crystal, space group, lab value, functional, remark, result
Ti6Mn6Fe3Ga2Si, P-3m1, -, r2SCAN, -, mean atomic volume 14 Å³ per atom
Sc2Si2N4Se, P4/n, -, r2SCAN+rVV10, -, magnetization M 0.0 Bohr magnetons per atom
rhombohedral scandium(III) selenide (Sc2Se3), R-3c, -, r2SCAN+rVV10, -, mean atomic volume 24 Å³ per atom
trigonal NaLi4Sc6Cr3O6(CO3)10, P-3, -, r2SCAN, -, ΔH_f -2.3 eV atom⁻¹
cubic Ca2Nb2O6F, Fd-3m, volume = 12.95 Å³/atom (diffraction), PBEsol, -, mean atomic volume 12 Å³ per atom
tetragonal PaNiAg4, P4/nmm, -, r2SCAN, -, magnetization M 0.0 Bohr magnetons per atom
triclinic PtSnO, P-1, -, r2SCAN+rVV10, -, calculated density 12.20 g/cm³; decomposition energy (negative if stable) 93 meV atom⁻¹; cohesive energy 5.27 eV atom⁻¹; DOS(E_F) 0.15 per eV per atom
tetragonal CuHfF2, I-4, -, r2SCAN, the magnetic order is undecided, maximum magnetic moment on an individual atom 0.16 Bohr magnetons; saturation magnetization 0.01 T; modulus of the electron spin polarization P(E_F) 1 %; FM stabilisation energy against the most favourable competing order -5 meV per magnetic atom
trigonal KLaAg6Sc3TaO12, P312, -, TASK, -, TASK-calculated energy separation between the lowest direct gap and the fundamental gap 0.00 eV
monoclinic Ac2NI3, C2/m, -, HSE06, -, calculated electronic band gap 2.1 eV
orthorhombic Na2Mg3Pb2, Ibam, -, r2SCAN, -, ΔH_f -0.2 eV atom⁻¹
monoclinic LaNbSn2, C2/m, -, r2SCAN, -, magnetization M 0.0 Bohr magnetons per atom